Calculated properties

formula & symmetry & case & functional & remark & result & measured \\
\hline
TiN$_2$ & No. 140 & (112) facet & PBE & - & surface energy 1.76 J/m2 & - \\
Sn$_4$PtIr$_3$Ba$_2$ & No. 99 & - & PBE & - & density 10.55 g/cm³; energy above competing phases 14 meV/atom; cohesive energy 4.90 eV/atom; states at Fermi level 0.66 per eV per atom & - \\
Nb$_6$Li$_5$KO$_{12}$ & No. 187 & - & r2SCAN & - & net magnetic moment 0.00 μB/atom & - \\
TaPbSe$_2$ & No. 187 & - & PBE & - & density 9.09 g/cm³; energy above competing phases -3 meV/atom; cohesive energy 4.74 eV/atom; states at Fermi level 0.48 per eV per atom & - \\
ZnMo$_8$Sb & No. 99 & - & r2SCAN & - & density 9.90 g/cm³; cohesive energy 4.83 eV/atom; states at Fermi level 0.367 per eV per atom & - \\
HfO$_2$:Zr (2 nm, uncomplexed Zr) on SiO$_2$ (1.4 nm) & - & - & HSE06 trap levels in a multiphonon trap-assisted tunnelling and Tsu-Esaki device model & - & log10 of the gate leakage in A/cm² -3.35 & - \\
ZnTe with a CdTe content of 10% and phosphorus doping of 10^16.67 cm⁻³, for a growth temperature of 800 °C and an anion share of 0.38 & - & - & HSE (33% exact exchange) defect energies in mass action & - & log10 of the holes per cm³ 16.68; log10 of the solubility per cm³ 18.91; supersaturation -0.947 eV & - \\
Ni$_2$CaB$_2$ & No. 139 & (103) facet, spin polarization neglected & r2SCAN & - & surface energy 1.29 J/m2 & - \\
EuCu4As2 & R-3m, rhombohedral & - & r2SCAN & - & volume 16.2 Å³/atom & volume = 16.71 Å³/atom (diffraction) \\
SrSiN2 & P21/c & - & DD-r2SCANH with spin-orbit coupling & - & excess of the least direct gap over the band gap by DD-r2SCANH 0.15 eV & - \\
LaBi(PO4)2 & I-4m2, tetragonal & - & r2SCAN & - & density 5.53 g/cm³; energy above competing phases 40 meV/atom; cohesive energy 5.63 eV/atom & - \\
WS$_2$:Nb ([Nb] = 10^20.5 cm⁻³, growth temperature 1100 °C, anion share 1) & - & - & VASP (PBEsol) & an upper limit & log10 of the compensating charge per cm³ 12 & - \\
ZrKSe$_2$ & No. 166 & (10$\bar{1}$7) facet & r2SCAN & - & work function 2.19 eV & - \\
Be$_2$Sc & No. 191 & - & r2SCAN & - & formation energy -0.05 eV/atom & - \\
LiRbO & No. 64 & - & optB86b-vdW & - & volume 16.3 Å³/atom & LiRbO (Pnma): volume = 17.11 Å³/atom (diffraction) \\
AcSBr & No. 61 & - & r2SCAN+rVV10 & - & density 5.84 g/cm³; energy above competing phases 2 meV/atom; cohesive energy 5.29 eV/atom & - \\
ordered Sn$_{0.5}$Ge$_{0.5}$O & No. 5 & - & vdW-DF3-opt2 & - & formation energy -1.36 eV/atom & - \\
Cu$_2$ThAs$_2$ & No. 164 & - & r2SCAN+rVV10 & - & net magnetic moment 0.00 μB/atom & - \\
+0.39%-strained GaP with magnesium doping of 1×10¹³ cm⁻³ & - & - & VASP (r2SCAN) & the next with an even envelope & splitting to the next level 22.4 meV & - \\
NbSe$_3$ & No. 11 & - & vdW-DF-cx & - & barrier to sliding 1.78 meV/Å²; barrier to sliding, at the harder gap if there are two 1.78 meV/Å² & - \\
PtLa$_3$Ge$_2$ & No. 62 & - & r2SCAN & - & formation energy -1.05 eV/atom & - \\
Pd$_2$YSi & No. 62 & (110) facet & r2SCAN & - & surface energy 1.42 J/m2 & - \\
BaLa2O4 & Fd-3m & - & r2SCAN & - & net magnetic moment 0.00 μB/atom & - \\
AlInAsSb on AlGa3Sb4 at +0% strain, cation first & - & - & VASP (PBE) & positive if it keeps its carrier in the second material & valence band offset 0.259 eV; conduction band offset -0.325 eV & - \\